## GaAu3Y(001) surface (Pnma)
the study of adsorption in HSE06 (starting from r2SCAN's structures) results
adsorption energy of H by HSE06: -0.14 eV
adsorption energy of CO by HSE06: -0.60 eV
adsorption energy of H less that of CO by HSE06: 0.46 eV

## Bi2SiO5 (Cmc21)
r2SCAN (on a learned potential's structures, which DFT didn't relax again where its forces were small, with any size correction from that potential's own relaxations) results
remark: here with no correction for the supercell's size
migration barrier for interstitial Cu along the easiest path: 0.181 eV

## PtYAs (P6_3/mmc)
DFT (r2SCAN) results
volume: 20 Å³/atom

## Ta7S12 (P-31m)
r2SCAN+rVV10 results
energy of formation: -1.2 eV/atom

## Si2Se (Cmcm)
HSE06+D3 results
energy of formation: -0.2 eV/atom

## Ga9Ru3La2 (Cmcm)
DFT (r2SCAN) results
bulk modulus: 119 GPa

## Zn2CaN2 (P-3m1)
HSE06+D3 results
calculated least direct gap: 2.09 eV
density: 5.57 g/cm³
energy above competing phases: -116 meV/atom
measured: band gap 1.9 eV (crystalline Zn2CaN2, powder, 300 K, optical absorption)

## NaPO3 (P-1)
DFT (r2SCAN) results
volume: 13 Å³/atom
measured: NaPO3 (P21/c): volume 13.12 Å³/atom (diffraction)